DFT results

Formula  Symmetry  System  Theory  Remark  Result  experiment
barringerite (Fe<sub>2</sub>P)  -  -  vdW-DF-cx  -  cell parameter a 5.675 Å; cell length c 3.438 Å  a = 5.87, c = 3.46 Å (C22 type)
Ba<sub>2</sub>Cu<sub>3</sub>NaS<sub>5</sub>  C2/m  -  BLYP  -  theoretical energy band gap 0.4 eV  -
Heusler Rh2MnGe  Fm-3m  -  SCAN  -  average volume per atom 14 Å^3/atom  -
chernovite-(Y) (AsO<sub>4</sub>Y)  -  -  GGA-PBEsol  -  average volume per atom 13 Å^3/atom  volume 12.40 Å³/atom (diffraction)
La3Si2  P4/mbm  -  DFT-LDA  -  average volume per atom 26 Å^3/atom  -
MnPS<sub>3</sub>  C2/m  -  r²SCAN  -  average volume per atom 22 Å^3/atom  -
chalcopyrite P<sub>2</sub>SnZn  I-42d  -  PBE+D3  the highest of several in any direction  long-wavelength LO phonon frequency ω<sub>LO</sub> 355 cm⁻¹  -
Cs3Sb2Br9  P-3m1  on the r2SCAN+rVV10 structure  G0W0 from PBE  -  theoretical minimum direct band gap 3.05 eV  optical gap 2.3 eV (trigonal)
Cu<sub>3</sub>LiS<sub>4</sub>Ti  P-43m  geometry optimized with r2SCAN  PBE0  -  theoretical minimum direct band gap 3.76 eV  -
monoclinic CuF2  P21/c  -  revPBE  -  local spin moment on Cu 0.63 μB  ordered moment 0.75 μB (monoclinic distorted rutile, for Cu, neutron powder diffraction)
9R-BaO<sub>3</sub>Ru  R-3m  -  optB86b-vdW  -  average volume per atom 14 Å^3/atom  volume 13.78 Å³/atom (diffraction)
Ga<sub>2</sub>S<sub>5</sub>Sn<sub>2</sub>  Pna2<sub>1</sub>  geometry optimized with r2SCAN  HISS  -  theoretical energy band gap 2.6 eV  Ga2S5Sn2 (orthorhombic): band gap 2.02 eV
Li2O  Fm-3m  on the r2SCAN structure  r2SCAN0  -  theoretical energy band gap 7.8 eV  band gap 8.0 eV (single crystal)
CsMnBr3  P63/mmc  -  optB88-vdW  -  elastic constant C<sub>33</sub> 42.4 GPa; elastic constant C<sub>44</sub> 4.7 GPa; elastic constant C<sub>66</sub> 10.6 GPa  C33 39.3 GPa (single crystal, 298 K, ultrasonic phase comparison), C44 2.9 GPa (single crystal, 298 K, ultrasonic phase comparison)
BiTe<sub>2</sub>Tl  R-3m  -  GGA-PBE  -  average volume per atom 36 Å^3/atom  -
Tl4Nb2S11  P-1  on the r2SCAN+rVV10 structure  B3LYP  -  theoretical energy band gap 2.3 eV  -
thortveitite-type Mn<sub>2</sub>O<sub>7</sub>P<sub>2</sub>  C2/m  -  r2SCAN0  -  cell parameter a 6.596 Å; b 8.548 Å; cell length c 4.534 Å; unit-cell angle β 102.57 °  a = 6.62, b = 8.578, c = 4.538 Å (powder, 296 K, X-ray diffraction, on the paper's own axes)
Ru<sub>2</sub>Si<sub>2</sub>U  I4/mmm  -  vdW-DF2  -  average volume per atom 18 Å^3/atom  volume 16.30 Å³/atom (diffraction)
orthorhombic I  Cmce  -  BEEF-vdW  -  average volume per atom 50 Å^3/atom  volume 42.63 Å³/atom (diffraction)
CaZn2N2  P-3m1  -  BLYP  -  theoretical minimum direct band gap 0.61 eV  band gap 1.8 eV (trigonal P-3m1, powder, 300 K, diffuse reflectance)
B<sub>20</sub>Eu<sub>9</sub>MgO<sub>41</sub>S<sub>2</sub>  P6<sub>3</sub>/m  -  revPBE  -  theoretical energy band gap 0.0 eV  -
rock-salt NaF  Fm-3m  -  HSE  -  cell parameter a 4.637 Å  a = 4.62 Å (298 K)
monoclinic CsH<sub>2</sub>O<sub>4</sub>P  P2<sub>1</sub>/m  -  DFT-LDA  -  cell parameter a 4.823 Å; b 6.064 Å; cell length c 7.887 Å; unit-cell angle β 110.99 °  a = 7.907, b = 6.388, c = 4.888 Å (monoclinic, paraelectric room-temperature phase, 300 K, powder X-ray diffraction, on the paper's own axes)
tetragonal C<sub>2</sub>Sr  I4/mmm  -  r²SCAN  -  enthalpy of formation -0.1 eV per atom  formation enthalpy -18 kcal/mol, or -0.26 eV/atom (298 K)